DFT results

## ScPb2NbO6 (Pmm2, no. 25), (010) plane strained biaxially by -2%
DFT (PBEsol) results
a: 3.922 Å
unit cell dimension b: 8.173 Å
c-axis lattice parameter: 4.147 Å
D_calc: 8.097 g/cm³
mean nearest-neighbour (NN) spacing: 2.033 Å
shortest bond length from O to its first coordination sphere: 1.834 Å

## mercury gallium sulfide (I-4, no. 82), at a pressure of 2 GPa
DFT (PBEsol) results
calculated Eg (direct): 1.656 eV
experiment: HgGa2S4 (I-4) at ambient pressure: smallest direct gap 2.84 eV

## titanite-type MnSi2O5
DFT (r2SCAN) results
max. atomic spin moment ms: 4.570 μ_B

## Pb2TiSnO6 (Pmm2, no. 25), +1% uniaxial strain parallel to [100]
DFT (r2SCAN) results
CBM effective mass: 0.65 m0

## wurtzite Si0.5Ge0.5, +1% uniaxial strain parallel to [1-100]
HSE06@PBE results
calculated Eg (direct): 0.862 eV

## triiron tetrasulfide (Fd-3m, no. 227)
DFT (PBE) results
magnetization M: 0.3 μ_B/atom

## PtCuSn2 (P-3m1, no. 164)
DFT-LDA results
remark: doubtful: it includes the strain energy of another functional's geometry
formation energy from the elements: -0.4 eV atom⁻¹

## Rb2Na4Mn2O5 (P42/mnm)
DFT (r2SCAN) results
magnetization M: 0.0 μ_B/atom

## GdLaCu2Ge4 (Immm, no. 71)
PBE+U results
magnetization M: 0.0 μ_B/atom

## rock-salt caesium chloride
PBE+SOC results
calculated band gap Eg: 4.8 eV
experiment: CsCl (Pm-3m): band gap 8.3 eV

## VReS4, isolated sheet, in the MoReS4 lattice
DFT (PBEsol) results
calculated band gap Eg: 1.1 eV

## tetragonal LaOCl (P4/nmm), -3% biaxial strain in the (001) plane
DFT (PBEsol) results
strain energy: 15.26 meV per atom
average in-plane stress (tensile positive): -4.375 GPa